Computed values

Task: estimate the LDA result for rock-salt PbSe (Fm-3m).
Answer: longitudinal wave speed c_L in a polycrystal 3.461 km s⁻¹, transverse sound velocity v_t of the polycrystalline aggregate 1.934 km s⁻¹ and Debye characteristic temperature from elastic data 211.9 K
In the lab, PbSe (Fm-3m) shows a longitudinal speed of sound of 3200 m/s (300 K, ultrasonic pulse-echo), a transverse speed of sound of 1760 m/s (NaCl type) and a Debye temperature of 153 K (rock salt, ceramic, calorimetric, low-temperature heat capacity).

Task: estimate the r2SCAN result for neutral Ba(i) in BaIrPdO6 (P312) (27 atoms per supercell).
Answer: total spin moment per cell 7 μ_B and largest on-site spin moment 0.996 μ_B